Simulation summary

* rutile GeO2 (P42/mnm): B3LYP computed least direct gap 3.65 eV; vs measured: band gap 4.68 eV (rutile, 10 K, optical absorption)
* K3B6O10Br (R3m), on the r2SCAN structure: B3LYP computed least direct gap 6.94 eV